- (110)-oriented chalcopyrite AGS surface, d_slab = 10.0 Å: rev-vdW-DF2 ionization energy 6.14 eV
- (110)-oriented TiNbRu2 surface in P4/mmm, d_slab = 6.6 Å: DFT-r2SCAN (remark: doubtful: it includes the strain energy of another functional's geometry) surface energy 2.44 J/m2
- TaGaP in P-62m, As at the P position (As(P)) (next to 3 Ga and 6 Ta), doped with 16.7% arsenic: DFT-PBEsol lattice constant a 6.962 Å, lattice constant c 3.366 Å, mean distance from the doped site to its 9 nearest neighbours 2.669 Å, change in volume per atom 2.005 %
- Sn2Pt2Se7S, isolated sheet: DFT-PBEsol (remark: doubtful) mean electron mass 0.76 m_e
- carbon (C) in R-3m, isolated sheet, number of layers: 2: DFT (LDA) cleavage energy 0.19 J/m2
- mercury(II) selenide (HgSe) in P3_221: HSE06@PBE calculated smallest direct gap 1.580 eV; vs observed: HgSe (F-43m): band gap 0.0 eV (zero-gap material)
- BiAsSe2Te in R3m, isolated sheet, 1 layer thick: SevenNet-l3i5+D3(BJ) (machine-learned potential) cleavage energy 0.33 J/m2
- ScInGa4Al2N8 in I-4m2: DFT-PBE density 5.094 g/cm³, mean distance to the nearest neighbour 1.961 Å, lattice constant a 6.548 Å, lattice constant c 9.195 Å, mean distance from In to its 4 nearest neighbours 2.130 Å, mean distance from Sc to its 4 nearest neighbours 2.079 Å
- (001)-oriented B20 nickel monosilicide surface, d_slab = 6.8 Å: DFT-r2SCAN work function 4.67 eV; vs observed: NiSi (Pnma): work function 4.82 eV
- BiSbTe3, neutral Bi vacancy (V(Bi)) in a sheet, pure-element reservoirs, 20-atom supercell: revPBE+D3(BJ) (remark: doubtful: it includes the strain energy of another functional's geometry) defect formation energy 2.42 eV
- CuCrGe2O6 in R3, Ti at the Cr position (Ti(Cr)), on 1 of 4 sublattice sites: DFT-PBE substitution energy -2.41 eV
- In4PAs2Sb in P3m1: B3LYP calculated widest gap near the Fermi level 0.541 eV, calculated gap between filled and empty levels 0.541 eV
- Mg3Cu2As2Te in P4/mmm, neutral Cu vacancy (V(Cu)), pure-element reservoirs, 32-atom supercell: PET-OMat-S (machine-learned potential) defect formation energy -0.21 eV
- Mo2S3Se in Pmn2_1: PBE+D3(BJ) calculated widest gap near the Fermi level 0.773 eV, calculated gap between filled and empty levels 0.773 eV; vs observed: Mo2S3Se (alloy, P63/mmc): optical gap 1.79 eV (1 layer, photoluminescence)
- Pt2Y in Fd-3m, neutral interstitial N atom (N(i)), 24-atom supercell: DFT-PBE density of states within about 0.4 eV of the Fermi level 0.563 states/eV per atom
- (001)-oriented scheelite strontium tungsten oxide surface in I4_1/a, d_slab = 8.9 Å: DFT (LDA) calculated band gap 4.22 eV
- Bi2Sb2STe5 in Cm, Mg at the Sb position (Mg(Sb)) (site 1 of 2), on 1 of 6 sublattice sites: PBE+D3(BJ) substitution energy -0.92 eV
- WMoS3Se in Pm, isolated sheet, number of layers: 2: PBE+D3(BJ) (remark: doubtful) electron affinity 4.64 eV
- Mg2SnGeO6 in R3: HSE06@PBE calculated widest gap near the Fermi level 4.172 eV, calculated gap between filled and empty levels 4.172 eV
- 3R-MoSSe in R3m: r2SCAN+rVV10 (remark: doubtful: it includes the strain energy of another functional's geometry) energy of formation -0.89 eV/atom
- Cs3BrI2 in Cmmm, (100) surface, 12.6 Å film: PBE0@PBE ionization energy 5.88 eV
- CuInSSe in P3m1: PET-MAD-S 1.6 (machine-learned potential) energy of formation -0.52 eV/atom
- (001)-oriented FeSi-type cobalt monosilicide surface, d_slab = 13.2 Å: LAK work function 4.53 eV; vs observed: CoSi (P213): work function 4.87 eV (polycrystal)
- (100)-oriented Ca3H2I4 surface in I4/mmm, d_slab = 17.9 Å: DFT-r2SCAN distance between the film's outermost nuclei 18.47 Å, shortest distance between two atoms 2.134 Å
- InGaSe2 in P3m1, isolated sheet, number of layers: 3: SevenNet-0+D3(BJ) (machine-learned potential) cleavage energy 0.31 J/m2
- (100)-oriented rutile germanium oxide surface in P4_2/mnm, d_slab = 8.8 Å: DFT (LDA) mean distance to the nearest neighbour 1.847 Å, distance between the film's outermost nuclei 8.528 Å, shortest distance between two atoms 1.817 Å
- (100)-oriented CaLi2 surface in I4/mmm, d_slab = 13.3 Å: PW91 work function 2.84 eV
- α-GeTe in R3m, (11-20) surface, 10.4 Å film: DFT-PBEsol electron affinity 4.29 eV; vs observed: GeTe (R3m): electron affinity 4.2 eV (2e+20 carriers per cm³, from Al-Al2O3-GeTe junction, tunnelling)
- TiSiC2 in P3m1, N at the C position (N(C)) (site 2 of 6), on 1 of 24 sublattice sites: PET-OMat-S (machine-learned potential) substitution energy -3.08 eV
- NbN in I41md, (110) surface, 7.2 Å film: DFT-PBE ionization energy 2.79 eV
- (110)-oriented KAlTi2O6 surface in Amm2, d_slab = 6.4 Å: DFT-PBEsol ionization energy 3.93 eV
- Mg3InPt4Zn4 in Pmm2: PET-MAD-S 1.6 (machine-learned potential) volume 16.3 Å³/atom